With PET-OMat-S (machine-learned potential), we obtain for ruthenium antimonide (RuSb) (Pnma, orthorhombic) an atomic volume of 18.7 Å3/atom. When it is measured, the volume is 18.15 Å³/atom (diffraction).
With HSE12s, we obtain for the V-Ti-Nb-Ga compound V4TiNbGa4 (P4/m, tetragonal) an atomic volume of 14.6 Å3/atom.
Calculations on the Sr-Zn compound SrZn3 (C2/m, monoclinic) with PET-OMAD-S (machine-learned potential) yield an atomic volume of 19.6 Å3/atom.
Calculations on Mo5WGe6Si6 (Amm2, orthorhombic) with r2SCAN+rVV10 yield an atomic volume of 14.1 Å3/atom.
Calculations on the Rh-Pd compound Rh2Pd (I4/mmm, tetragonal) with r2SCAN meta-GGA yield an atomic volume of 14.1 Å3/atom.
With PET-OMAD-S (machine-learned potential), we obtain for lithium copper chloride (LiCu3Cl4) (I-42m, tetragonal) an atomic volume of 18.8 Å3/atom.
Calculations on the Mo-Ni compound MoNi8 (I4/mmm, tetragonal) with EAM (force field) yield an atomic volume of 11.3 Å3/atom.
Calculations on Ca2Al2SiGeO8F2 (C2, monoclinic) with r2SCAN meta-GGA yield an atomic volume of 11.1 Å3/atom.
Calculations on Sc4CNSeS (P2/m, monoclinic) with DFT (PBEsol) yield an atomic volume of 14.8 Å3/atom.
With DFT (PBEsol), we obtain for rhodium nickel germanide (RhNiGe) (F-43m, cubic) an atomic volume of 14.2 Å3/atom.
With MACE-MPA-0 (machine-learned potential), we obtain for the Ti-Cu-Pt-Al compound Ti4Cu3PtAl8 (I4/mmm, tetragonal) (remark: doubtful: it relaxed to a cell whose proportions differ from the given one's by over 8%) an atomic volume of 14.7 Å3/atom.
Calculations on Ag2SiTe3 (Cmc21) with DFT (PBEsol) yield an atomic volume of 29.4 Å3/atom.
Calculations on the Zr-Ga-Al compound Zr6Ga2Al (P-62m, hexagonal) with DFT (PBEsol) yield an atomic volume of 20.2 Å3/atom.
Calculations on BaAs3 (C2/m) with MACE-MPA-0 (machine-learned potential) yield an atomic volume of 28.3 Å3/atom.
With AM05, we obtain for silver zinc zirconium selenide (Ag2ZnZrSe4) (Fmm2, orthorhombic) an atomic volume of 25.7 Å3/atom.
Calculations on BaMnP2O7 (P-1) with r2SCAN meta-GGA yield an atomic volume of 13.2 Å3/atom.